Computed values

[DFT-r2SCAN] ZnSO4 (space group F-43m): calculated energy gap = 5.20 eV
[PBEsol+D3(BJ)] InGaAlN3 (space group P3m1): electron effective mass m* = 0.13 m_0
[DFT-PBE] PtPd₂NiGe₄ (space group Pm), -1.5% (001) biaxial strain: electronic DOS in a window of about ±0.2 eV centered on the Fermi energy = 0.339 states/eV per atom, strain energy = 4.244 meV/atom, ⟨σ_∥⟩ (tension positive) = -2.817 GPa
[DFT-PBEsol] MgS (magnesium sulphide) (space group P6₃mc): volume = 22.5 Å³/atom; vs experiment: MgS (Fm-3m): volume 17.61 Å³/atom (diffraction)